Computed values

When CH8AsN3O4 (space group P2_1/c, monoclinic) is calculated with HSE06+D3, the average volume per atom is 9.3 Å^3/atom. When CH8AsN3O4 (P21/c) is measured, the volume is 9.58 Å³/atom (295 K, diffraction). When Al1 Na2 Sc1 Te4 (space group P2/m, monoclinic) is calculated with mBEEF, the average volume per atom is 28.1 Å^3/atom. When Fe1 Ga1 Ir2 Pd1 Ti2 Zn1 (space group I2_12_12_1, orthorhombic) (uniaxially strained by -2.4% along [100]) is calculated with PBEsol, the average volume per atom is 13.5 Å^3/atom. When Bi1 Ca2 O6 Ta1 (space group Fm-3m, cubic) is calculated with TPSS, the average volume per atom is 15.4 Å^3/atom. We ran r2SCAN on Au4 Hf1 Hg1 (space group C2/m, monoclinic) (remark: doubtful: it relaxed to a cell whose proportions differ from the given one's by over 8%) and found that its average volume per atom is 18.9 Å^3/atom. When Co8 Ti1 W3 (space group P-4m2, tetragonal) is calculated with r2SCAN, the average volume per atom is 12.3 Å^3/atom. We ran rVV10 on C4H4GaI3N2 (space group P-1, triclinic) and found that its average volume per atom is 19.1 Å^3/atom. Experiment gives it a volume of 19.56 Å³/atom (123 K, diffraction). We ran HSE06 on Ba1 Bi1 La1 O6 Zr1 (space group R3, rhombohedral) and found that its average volume per atom is 16.7 Å^3/atom. When C2 Sc1 Ta1 (space group Pmmn, orthorhombic) (uniaxially strained by -3% along [100]) is calculated with PBEsol, the average volume per atom is 11.3 Å^3/atom. When Cr1 N3 V1 Zr1 (space group P3m1, trigonal) is calculated with SOGGA11, the average volume per atom is 9.8 Å^3/atom. When Cl1 F1 H4 Rb6 (space group C2/m, monoclinic) is calculated with HSE06, the average volume per atom is 28.3 Å^3/atom. When In4 N1 Sb3 (space group R3m, rhombohedral) (under 1.5 GPa) is calculated with HSE06, the average volume per atom is 29.0 Å^3/atom. We ran PBEsol on Co1 Gd6 Te2 (space group P-62m, hexagonal) and found that its average volume per atom is 25.8 Å^3/atom. We ran PBEsol on Co1 Gd1 Pb1 Si2 (space group Aem2, orthorhombic) (under 7.5 GPa) and found that its average volume per atom is 17.3 Å^3/atom. We ran r2SCAN+rVV10 on Hg1 S1 Sn1 (space group Cmcm, orthorhombic) (under 1 GPa) and found that its average volume per atom is 25.5 Å^3/atom. When Cd3 Cu4 Rh1 (space group I4/mmm, tetragonal) is calculated with HISS, the average volume per atom is 15.2 Å^3/atom.